Computed values

ZnTe by PET-OMat-S+D3(BJ) (machine-learned potential) => atomic volume 28.2 Å³/atom; vs lab value: volume = 28.22 Å³/atom (diffraction)